Simulation summary

Q: What does HSE06 give for Na2Al2As3 in P21/c (+1.2% biaxial strain in the (010) plane)?
A: The calculated band gap is 1.85 eV.

Q: What does M08-HX give for BiCa2InS5 in Cmc21, #36?
A: The calculated band gap is 4.87 eV.

Q: What does HSE06@PBE give for GeHf5N8 in F-43m, #216?
A: The calculated band gap is 1.87 eV.

Task: estimate the HSE06 result for Lu2CN2O2 in P63/mmc.
Answer: calculated band gap 5.16 eV

Q: What does PBEsol+DMFT give for FeNi2Pt3 in P-1, #2 (P-1 ordering)?
A: The calculated band gap is 0.00 eV.

Task: estimate the GW (G₀W₀@PBE) result for hexagonal B2Mg.
Answer: calculated band gap 0.00 eV
Experiment gives it a band gap of 0 eV (a metal, no gap).

Task: estimate the HSE06 result for CdKNaS4Sn in I-4, #82 ([100]–[001] shear strain: +1.5%).
Answer: calculated band gap 3.10 eV

Task: estimate the DD-RSH-CAM result for ordered Ga0.2Al0.8P0.2As0.8 in Imm2, #44.
Answer: calculated band gap 2.17 eV

Task: estimate the r2SCAN result for Ag3F7Ge in R3m, #160 (constrained to the Ag3TiF7 lattice).
Answer: calculated band gap 1.21 eV

Q: What does HSE06+D3 give for C18H8N4O2 in C2/m, #12 (pressure: 2 GPa)?
A: The calculated band gap is 2.67 eV.

Q: What does r2SCAN+D3(BJ) give for In4AlP5 in I-4m2?
A: The calculated band gap is 1.45 eV.
Experiment gives Al0.2In0.8P (P63mc) a band gap of 1.8 eV (nanostructure, 300 K, broad cathodoluminescence peak assigned to the shell).

Q: What does GLLB-SC give for ordered Mg0.5Hg0.25Zn0.25Se0.75S0.25 in Cm, #8 (pressure: 4.5 GPa)?
A: The calculated band gap is 2.68 eV.

Task: estimate the revTPSS result for AlC2Hf5 in P-6m2, #187.
Answer: calculated band gap 0.00 eV

Task: estimate the HSE06 result for ordered Cd0.5Zn0.5Se in Pmc21, #26.
Answer: calculated band gap 1.85 eV
When Cd0.5Zn0.5Se (alloy, F-43m) is measured, the band gap is 2.1 eV (experimental value quoted from Adachi's 2009 compilation).

Task: estimate the r2SCAN+D3(BJ) result for Mo3Se5Te3Ti in Cm, #8 (under biaxial strain of +0.75% in the (100) plane).
Answer: calculated band gap 0.00 eV

Q: What does PBEsol give for Sc2Si3 in Immm, #71?
A: The calculated band gap is 0.00 eV.